Simulation summary

1. rock-salt TiN [Fm-3m], +2.25% biaxial strain in the (001) plane: PBE volume per atom 9.9 Å³ per atom; vs observed: unstrained TiN (Fm-3m): volume 9.49 Å³/atom (diffraction)
2. Nb2ZrC [P63/mmc]: PET-OMat-S (machine-learned potential) volume per atom 16.6 Å³ per atom
3. cubic strontium hexaboride [No. 221]: PET-OMat-S (machine-learned potential) volume per atom 10.5 Å³ per atom
4. rock-salt lead selenide: rev-vdW-DF2 volume per atom 30.4 Å³ per atom; vs observed: volume 28.71 Å³/atom (diffraction)